{"compound": "trigonal Cs₂LiCrI₆", "space_group": "P3̄m1", "method": "DFT (r2SCAN)", "largest local magnetic moment (spin contribution) [Bohr magnetons]": 3.196}
{"compound": "monoclinic Li₂CuO₂", "space_group": "C2/m", "method": "DFT (r2SCAN)", "largest local magnetic moment (spin contribution) [Bohr magnetons]": 0.637, "measured": "Li2CuO2 (orthorhombic Immm): ordered moment 0.963 μB (single crystal, for Cu, 2 K, single-crystal neutron diffraction)"}
{"compound": "cubic BaSr₃O₄", "space_group": "Pm3̄m", "system": "As_O (next to 6 Sr), substituted fraction x = 1/16", "method": "DFT (r2SCAN)", "remark": "doubtful: differences from other cells or methods may come from unequal k-meshes, smearings or other settings", "largest local magnetic moment (spin contribution) [Bohr magnetons]": 0.514}
{"compound": "Ba2SrRuO6", "space_group": "R-3", "method": "HISS", "remark": "not the ground state", "largest local magnetic moment (spin contribution) [Bohr magnetons]": 1.297}
{"compound": "monoclinic SnPtO₄", "space_group": "P2/m", "system": "V_Sn⁰, periodic cell with 24 atoms", "method": "DFT (r2SCAN)", "largest local magnetic moment (spin contribution) [Bohr magnetons]": 0.379}
{"compound": "delafossite AgAlO2", "space_group": "R-3m", "system": "Ru substituting for Ag, 1 in 7", "method": "r²SCAN+rVV10", "remark": "doubtful: differences from other cells or methods may come from unequal k-meshes, smearings or other settings", "largest local magnetic moment (spin contribution) [Bohr magnetons]": 1.726}
{"compound": "orthorhombic Ta₂O₅", "space_group": "Cmmm", "system": "Mo_Ta, 25% Mo substitution", "method": "DFT (r2SCAN)", "remark": "doubtful", "largest local magnetic moment (spin contribution) [Bohr magnetons]": 0.577}
{"compound": "TiCo2Sn", "space_group": "P4/mmm", "system": "(110) surface, 8.7 Å film", "method": "DFT (PBEsol)", "remark": "doubtful", "largest local magnetic moment (spin contribution) [Bohr magnetons]": 0.269}
{"compound": "trigonal Nd₂O₂S", "space_group": "P3̄m1", "system": "(112̄0) slab, 3.9 Å thick", "method": "DFT (PBEsol)", "largest local magnetic moment (spin contribution) [Bohr magnetons]": 2.819}
{"compound": "rhombohedral CoHfF₆", "space_group": "R3̄", "method": "DFT (r2SCAN)", "largest local magnetic moment (spin contribution) [Bohr magnetons]": 2.714}
{"compound": "Pu2O2S", "space_group": "P-3m1", "system": "(10-11) surface, 8.8 Å film", "method": "TASK", "largest local magnetic moment (spin contribution) [Bohr magnetons]": 5.259}
{"compound": "triclinic BaCaRu₂O₈", "space_group": "P1̄", "method": "mTASK", "largest local magnetic moment (spin contribution) [Bohr magnetons]": 1.175}